DFT results

At the PBE+D3 level, SSeTe2Zn4 (Amm2, orthorhombic) (under an applied pressure of 6 GPa) shows an average volume per atom of 22.8 Å^3/atom.
According to PBEsol, CSi7 (Pmm2, orthorhombic) (under an applied pressure of 2 GPa) has an average volume per atom of 16.8 Å^3/atom.
According to PBEsol, ordered Hf0.5Zr0.5Se2 (P-4m2, tetragonal) has an average volume per atom of 23.1 Å^3/atom.
According to PBE, As2CoIrSr (P3221, trigonal) has an average volume per atom of 19.5 Å^3/atom.
At the EAM (force field) level, Ni3Pd2 (R-3m, rhombohedral) shows an average volume per atom of 12.8 Å^3/atom.
At the rigid-ion Morse (force field) level, GeO8Si2Sn (Imm2, orthorhombic) (under an applied pressure of 10 GPa) shows an average volume per atom of 9.2 Å^3/atom.
According to Tersoff (force field), ordered Si0.5Ge0.5 (Imm2, orthorhombic) (+0.5% isotropic strain within the (010) plane) has an average volume per atom of 21.4 Å^3/atom.
At the r2SCAN level, Au5Ba (P6/mmm, hexagonal) shows an average volume per atom of 22.3 Å^3/atom. As measured, it has a volume of 21.23 Å³/atom (diffraction).
At the GFN1-xTB (tight binding) level, AlAs6B5 (Amm2, orthorhombic) (under an applied pressure of 2 GPa) shows an average volume per atom of 16.4 Å^3/atom.
At the PET-OMat-S (machine-learned potential) level, Ni3Si (Pm-3m, cubic) (+1.2% isotropic strain within the (111) plane) shows an average volume per atom of 10.9 Å^3/atom.
At the PBEsol level, CaNb2O6Pb (P4/mmm, tetragonal) shows an average volume per atom of 12.9 Å^3/atom.
At the PBEsol level, xifengite (Fe5Si3) (-3.6% isotropic strain within the (0001) plane) shows an average volume per atom of 10.5 Å^3/atom. When unstrained Fe5Si3 (P63/mcm) is measured, the volume is 11.58 Å³/atom (diffraction).
According to PET-OMat-S (machine-learned potential), AlGaInSb3 (Pmm2, orthorhombic) has an average volume per atom of 32.2 Å^3/atom.
According to PBEsol, MnP-type FeP (Pnma) (remark: not the ground state) has an average volume per atom of 10.9 Å^3/atom. When FeP (Pnma) is measured, the volume is 11.80 Å³/atom (diffraction).
At the PBEsol level, Al2N4ScY (Pmm2, orthorhombic) (uniaxial strain ε = -1.5% along [100]) shows an average volume per atom of 10.6 Å^3/atom.
At the r2SCAN level, ordered InTe0.5S0.5 (Fmmm, orthorhombic) (+2% isotropic strain within the (010) plane) shows an average volume per atom of 31.0 Å^3/atom.